First-principles data

| Formula | Symmetry | lab value | Functional | Theoretical band gap E_g [eV] |
|---|---|---|---|---|
| orthorhombic TlTaS3 | Pnma | band gap = 0.78 eV (chain structure of edge-sharing double octahedra, powder, optical measurement) | r2SCAN meta-GGA | 0.72 |
| CdI2-type PtO2 | - | PtO2 (P-3m1): band gap = 1.3 eV (film, optical) | HSE06 hybrid DFT | 2.97 |
| orthorhombic IrSbP | P21212 | - | HSE06 hybrid DFT | 0.70 |
| hexagonal Ag2MoO3(SeO3) | P63 | - | r2SCAN+U | 1.98 |